First-principles data

Compound & Symmetry & Case & Theory & Result & measured \\
\hline
monoclinic GaAl4B3P8 & Cm, No. 8 & - & r²SCAN+rVV10 & theoretical largest eigenvalue gap in the neighborhood of the Fermi level 1.005 eV; theoretical energy gap between occupied and unoccupied states 1.005 eV & - \\
tetragonal Zr3Pt5 & P4/mmm, No. 123 & Hf atom occupying a Zr lattice site (14-fold site), site fraction 1/12 & r²SCAN+rVV10 & substitution energy -0.11 eV & - \\
trigonal NbWIrO9 & P3, No. 143 & neutral O vacancy (next to 1 Nb and 1 W), 36-atom supercell & r2SCAN & DOS within ~0.4 eV of E_F 0.340 states/eV per atom & - \\
tetragonal Ac3O4I & P4/mmm, No. 123 & neutral Xe interstitial, 32-atom supercell & r2SCAN & theoretical largest eigenvalue gap in the neighborhood of the Fermi level 3.282 eV; theoretical energy gap between occupied and unoccupied states 3.282 eV & - \\
orthorhombic Sc5Al3N8 & Pmmm, No. 47 & - & PBEsol & isotropic shear modulus μ (Hill approximation) 164.9 GPa; VRH-averaged elastic modulus E 397.9 GPa; Voigt-Reuss-Hill Poisson ratio ν_VRH 0.207 & - \\
cassiterite (SnO2) & - & Ag atom occupying a Sn lattice site, site fraction 1/8 & r²SCANh & theoretical energy gap between occupied and unoccupied states 0.000 eV & - \\
Y2HfO5 & Cmcm & - & PBEsol & theoretical E_g (direct) 4.400 eV & - \\
rhombohedral SrRuO3 & R-3c, No. 167 & - & r2SCAN & DOS within ~0.4 eV of E_F 0.282 states/eV per atom; degree of spin polarisation around E_F -88.78 %; maximum site-projected spin moment 1.254 μ_B & SrRuO3 (Pnma): ordered moment = 1.4 μB (for Ru, neutron powder diffraction) \\
hexagonal Pd6AlSn2 & P-62m, No. 189 & (10-10) face, 6.1 Å thick & r2SCAN & average nearest-neighbour interatomic distance 2.563 Å; z_max − z_min of the slab's atomic positions 4.296 Å; minimum interatomic distance 2.484 Å & - \\
rhombohedral RhPt2Al4 & R-3m, No. 166 & - & PET-OMat-S (machine-learned potential) & formation enthalpy -1.03 eV/atom & - \\
tetragonal Co2ZrSi2 & I4/mmm, No. 139 & - & r2SCAN & second-order elastic constant C33 355.8 GPa; second-order elastic constant C44 130.2 GPa; Voigt-Reuss-Hill Poisson ratio ν_VRH 0.238; v_L (polycrystal) 7.447 km/s; polycrystalline transverse sound velocity 4.364 km/s; elastic Debye temperature θ_D 608.3 K & - \\
LaCu4In & F-43m & K substituting for La, 1 in 4 & r2SCAN & substitution energy 2.59 eV & - \\